DFT results

In the lab, InN (P63mc) shows a formation enthalpy of -4.8 kcal/mol (298 K). At the DFT-LDA level, rocksalt InN (space group Fm-3m) (remark: doubtful: it includes the strain energy of another functional's geometry) shows an enthalpy of formation of 0.0 eV atom⁻¹.
According to PET-OMat-S (machine-learned potential), Pb<sub>2</sub>BiAsS<sub>6</sub> (space group C2/m) has an enthalpy of formation of -0.1 eV atom⁻¹.
According to GGA-PBEsol, Sr<sub>4</sub>RhNbO<sub>8</sub> (space group C2/m) has an enthalpy of formation of -2.6 eV atom⁻¹.
At the r2SCAN+rVV10 level, CoFe (space group P-6m2) (remark: doubtful: a missing or small moment may come from starting with too little spin, or none) shows an enthalpy of formation of 0.6 eV atom⁻¹.
At the DFT-LDA level, MgCd<sub>3</sub>Zn<sub>3</sub>Se<sub>7</sub> (space group R3m) shows an enthalpy of formation of -0.6 eV atom⁻¹.
According to DFT-LDA, WNbS2Se2 (space group P3m1) (remark: doubtful: it includes the strain energy of another functional's geometry) has an enthalpy of formation of -0.9 eV atom⁻¹.
At the GGA-PBEsol level, Sc<sub>3</sub>Si<sub>6</sub>N<sub>11</sub> (space group P4bm) shows an enthalpy of formation of -1.4 eV atom⁻¹.
At the PBE+U level, LaCrSeO<sub>6</sub> (space group P-31c) shows an enthalpy of formation of -2.3 eV atom⁻¹.
At the vdW-DF-cx level, ordered SnS<sub>0.6</sub>Te<sub>0.4</sub> (space group R-3m) shows an enthalpy of formation of -0.5 eV atom⁻¹.
According to PET-MAD-S 1.6 (machine-learned potential), SnPb<sub>9</sub>Si<sub>6</sub> (space group P3m1) has an enthalpy of formation of 0.4 eV atom⁻¹.
According to PET-OMat-S (machine-learned potential), CrFePt2 (space group Pmmm, #47) has an enthalpy of formation of -0.2 eV atom⁻¹.
At the DFT-LDA level, Sc3TaO7 (space group C2221) (remark: doubtful: it includes the strain energy of another functional's geometry) shows an enthalpy of formation of -3.6 eV atom⁻¹.
According to GGA-PBE, In<sub>2</sub>GaSb<sub>3</sub>N<sub>6</sub> (space group Cm) has an enthalpy of formation of 0.4 eV atom⁻¹.
At the GGA-PBEsol level, Nb<sub>2</sub>SiS (space group Imm2) shows an enthalpy of formation of -0.8 eV atom⁻¹.
According to rSCAN, TiNb4Ru5 (space group P4/mmm) (remark: doubtful: it includes the strain energy of another functional's geometry) has an enthalpy of formation of -0.4 eV atom⁻¹.
At the GGA-PBEsol level, In<sub>3</sub>GaAl<sub>4</sub>O<sub>12</sub> (space group R3) shows an enthalpy of formation of -2.4 eV atom⁻¹.
According to PBE+D3(BJ), MgSnO<sub>2</sub> (space group P4mm) has an enthalpy of formation of -1.8 eV atom⁻¹.
According to GGA-PBE, Cd<sub>2</sub>SnSe<sub>2</sub>Te (space group Imm2) (remark: doubtful: it includes the strain energy of another functional's geometry) has an enthalpy of formation of -0.4 eV atom⁻¹.
According to RPBE, BaSrPb<sub>2</sub>O<sub>6</sub> (space group P4/mmm) (remark: doubtful: it includes the strain energy of another functional's geometry) has an enthalpy of formation of -1.4 eV atom⁻¹.
According to GGA-PBEsol, MnNbO4 (space group Cmmm) (remark: not the ground state) has an enthalpy of formation of -2.3 eV atom⁻¹.
At the PET-MAD-S 1.6 (machine-learned potential) level, K2SnWF12 (space group Cmmm) shows an enthalpy of formation of -2.9 eV atom⁻¹.
At the r2SCAN+rVV10 level, Ti<sub>2</sub>ZrNbSi<sub>4</sub> (space group Pm) (remark: doubtful: it includes the strain energy of another functional's geometry) shows an enthalpy of formation of -0.8 eV atom⁻¹.
At the DFT-LDA level, PbZn5S3Se3 (space group Cm) (remark: doubtful: it includes the strain energy of another functional's geometry) shows an enthalpy of formation of -0.6 eV atom⁻¹.
At the DFT-LDA level, Sb<sub>4</sub>S<sub>4</sub>BrI<sub>3</sub> (space group Pm) (remark: doubtful: it includes the strain energy of another functional's geometry) shows an enthalpy of formation of -0.6 eV atom⁻¹.
At the r2SCAN+rVV10 level, VSSe (space group P-3m1) (remark: doubtful: it includes the strain energy of another functional's geometry) shows an enthalpy of formation of -1.0 eV atom⁻¹.
Measurements on PbTiO3 (macedonite, P4mm) find a formation enthalpy of -1198.7 kJ/mol (298.15 K). At the GGA-PBE level, cubic PbTiO<sub>3</sub> (space group Pm-3m) shows an enthalpy of formation of -2.2 eV atom⁻¹.
Measurements on ZrN (Fm-3m) find a formation enthalpy of -1.893 eV/atom (298 K, NIST-JANAF thermochemical tables). At the GGA-PBEsol level, rock-salt ZrN (space group Fm-3m) shows an enthalpy of formation of -2.0 eV atom⁻¹.
According to SevenNet-l3i5+D3(BJ) (machine-learned potential), BaSrZr<sub>2</sub>O<sub>6</sub> (space group P4/mmm) has an enthalpy of formation of -3.3 eV atom⁻¹.
At the PBE+D3(BJ) level, Sb<sub>2</sub>GeO<sub>5</sub> (space group Imm2) shows an enthalpy of formation of -1.0 eV atom⁻¹.
According to vdW-DF-C09, TaWO4 (space group I-4m2) has an enthalpy of formation of -2.5 eV atom⁻¹.
At the BLYP level, Co<sub>3</sub>Cu (space group P-6m2) (remark: doubtful: it includes the strain energy of another functional's geometry) shows an enthalpy of formation of 0.1 eV atom⁻¹.
According to MACE-MPA-0 (machine-learned potential), Sr<sub>3</sub>Zr<sub>2</sub>SnO<sub>9</sub> (space group P4/mmm) has an enthalpy of formation of -3.0 eV atom⁻¹.